First-principles data

PBEsol gives K$_{2}$MgSnTe$_{4}$ [I$\bar{4}$2m, no. 121] a lowest ω$_{opt}$(Γ) (< 0 if imaginary) of 46.86 cm-1. PBEsol gives GaPOS3 [P1] a K$_{0}$ of 26 GPa. sX-LDA gives the (110) surface of NaCl-type barium polonide (12.5 Å film) an ionization potential (IP) of 4.09 eV. HSE06 gives a Nb substitutional on Mo in Ti$_{3}$MoRuCo [P4mm, no. 99] (1 in 4) a D(E) averaged from about 0.4 eV below to about 0.4 eV above E$_{F}$ of 0.522 states/eV per atom. PBEsol gives a (10$\bar{1}$0) slab of YRhZn (about 12 Å thick (on the ordered crystal's own axes)) a computed band gap E$_{g}$ of 0.00 eV. HSE06 gives a neutral Al vacancy defect (site 1 of 5) in GaAl$_{5}$P$_{3}$As$_{3}$ [Pmm2, no. 25] (24-atom cell) (remark: doubtful) a net spin magnetisation per cell of 0.250 Bohr magnetons and a maximum local spin moment of 0.022 Bohr magnetons. PBEsol gives a neutral C vacancy (site 4 of 5) in HfNb3WC5 [R3m] (40-atom cell, from the pure elements) a ΔE$_{f}$ of -0.31 eV. r2SCAN gives Sc$_{3}$Ru$_{2}$IrAl$_{3}$ [P$\bar{6}$2m, no. 189] a D(E) averaged from about 0.2 eV below to about 0.2 eV above E$_{F}$ of 0.667 states/eV per atom. PBEsol gives a Te substitutional on vanadium in alpha-copper(II) orthovanadate [P$\bar{1}$, no. 2] (1 in 4) (remark: doubtful: two programs disagree under PBEsol) a substitution energy of 5.66 eV. MEAM (force field) gives the (110) surface of AlN [P42/mnm] (9.4 Å film) a surface formation energy of 1.65 J m⁻². r2SCAN predicts that a Ta substitutional on Mo in W$_{6}$Mo [Fmmm, no. 69] (14.3% Ta) has a length of lattice vector a of 3.170 Å, a b lattice parameter of 4.479 Å, a lattice constant c of 31.37 Å, an average distance from the impurity site to the 8 nearest atoms of 2.761 Å and a volume change per atom of 0.196 %. r2SCAN+SOC gives a neutral Te vacancy defect (site 1 of 4) in TiMo$_{3}$Te$_{8}$ [P$\bar{6}$m2, no. 187] (36-atom cell) a D(E) averaged from about 0.4 eV below to about 0.4 eV above E$_{F}$ of 0.338 states/eV per atom. HSE03 predicts that the (10$\bar{1}$0) surface of YCuPb [P6$_{3}$mc, no. 186] (11.8 Å film) has a D(E) averaged from about 0.2 eV below to about 0.2 eV above E$_{F}$ of 0.385 states/eV per atom. PBEsol gives a Zr substitutional on Hf (site 1 of 2) in CaHf$_{3}$Pd$_{12}$ [P4/mmm, no. 123] (1 in 6) a D(E) averaged from about 0.4 eV below to about 0.4 eV above E$_{F}$ of 0.325 states/eV per atom. AM05 predicts that the (010) surface of In4GaP4As [Imm2] (6.2 Å film) has an ionization potential (IP) of 4.92 eV. HSE06 predicts that neutral interstitial P in alpha-SrGeP$_{2}$O$_{8}$ (48-atom cell, from the pure elements) has a ΔE$_{f}$ of 4.35 eV. EV93 gives neutral interstitial La in SrLa$_{2}$Bi$_{9}$ [P4/mmm, no. 123] (24-atom cell) (remark: doubtful) a D(E) averaged from about 0.4 eV below to about 0.4 eV above E$_{F}$ of 0.486 states/eV per atom. PBEsol gives the (11-20) surface of WC-type HfS [P-6m2] (8.4 Å film) a workfunction of 3.68 eV. PET-OMat-S (machine-learned potential) gives the (001) surface of WPd4 [I4/m] (9.6 Å film) a surface formation energy of 2.04 J m⁻². Experiment gives undoped HgO (Pnma) a band gap of 2.2 eV (at an unstated temperature). HSE06 gives a Co substitutional on Hg in cinnabar-type mercury(II) oxide (16.7% Co) a computed widest band gap in the vicinity of the Fermi level of 1.575 eV, a computed gap between the highest occupied and lowest unoccupied levels of 1.575 eV, a net spin magnetisation per cell of 3 Bohr magnetons and a maximum local spin moment of 2.696 Bohr magnetons. PBEsol predicts that the (100) surface of YRh2B2C [I4/mmm] (3.7 Å film) has a D(E) averaged from about 0.2 eV below to about 0.2 eV above E$_{F}$ of 0.401 states/eV per atom. PBEsol predicts that the (100) surface of La$_{3}$Cu [Imm2, no. 44] (5.4 Å film) (remark: doubtful) has a D(E) averaged from about 0.2 eV below to about 0.2 eV above E$_{F}$ of 1.464 states/eV per atom. r2SCAN gives Y$_{3}$MoO$_{6}$ [R$\bar{3}$, no. 148] a length of lattice vector a of 9.480 Å and a lattice constant c of 10.90 Å. r2SCAN+D3(BJ) gives HfSn2S2Te4 [Cm] (remark: doubtful: it includes the strain energy of another functional's geometry) a formation energy of -0.57 eV per atom.